When LiBiS$_{2}$ (space group R$\bar{3}$m, no. 166) is calculated with DFT-r2SCAN, the lowest zone-center optical phonon frequency (negative if imaginary) is -91.81 cm-1, the average electronic part of the relative permittivity is 6.526, the n$_{∞}$ (orientational average) is 2.554 and the n$_{e}$ − n$_{o}$ is -0.853.
We ran MS1 on scheelite CaWO$_{4}$ and found that its mean atomic volume is 13.4 Å^3/atom. Measurements on it find a volume of 13.03 Å³/atom (diffraction).
We ran DFT-PBEsol on Ag$_{2}$CdGeSe$_{2}$S$_{2}$ (space group P1, no. 1) and found that its electron effective mass is 0.07 m_e.
We ran RPA@r2SCAN on Hf$_{2}$MoC$_{3}$ (space group P$\bar{3}$m1, no. 164) and found that its formation energy is -0.71 eV/atom.
We ran DFT-PBEsol on Ba2CoGa (space group R3m) and found that its lowest zone-center optical phonon frequency (negative if imaginary) is 35.51 cm-1.
When LaTiPd$_{2}$Zn (space group I$\bar{4}$m2, no. 119) is calculated with DFT-PBEsol, the formation energy is -0.53 eV/atom.
When CdZnAl$_{2}$In$_{2}$O$_{8}$ (space group Cm, no. 8) is calculated with optPBE-vdW, the formation energy is -2.06 eV/atom.
We ran DFT-r2SCAN on LaBiO$_{2}$Se (space group P2$_{1}$/m, no. 11) (uniaxially strained by -3% along [001]) and found that its maximum first-shell La–neighbour separation r$_{max}$ is 2.441 Å and its average Poisson strain is 1.049 %.
When Mg$_{2}$CdSc$_{6}$Hg$_{3}$ (space group Cmmm, no. 65) (keeping the Mg$_{2}$CdSc$_{6}$Zn$_{3}$ lattice) is calculated with DFT-PBEsol, the density of states N(E) averaged over approximately E$_{F}$ ± 0.4 eV is 0.988 states/eV per atom.
We ran PET-OMat-S (machine-learned potential) on ferroelectric LiNbO3 (space group R3c) (-1.2% uniaxial strain along [0001]) and found that its strain energy per atom is 0.878 meV atom⁻¹ and its σ (uniaxial, tension positive) is -2.112 GPa.
When AlB$_{4}$N$_{5}$ (space group Imm2, no. 44) (-1% (001) biaxial strain) is calculated with HSEsol, the calculated VBM–CBM gap is 4.48 eV.
We ran DFT-PBEsol on Ag$_{2}$PbO$_{2}$ (space group C2/c, no. 15) (-1.2% (010) biaxial strain) and found that its strain energy per atom is 1.371 meV atom⁻¹ and its average in-plane stress (tensile positive) is -1.078 GPa.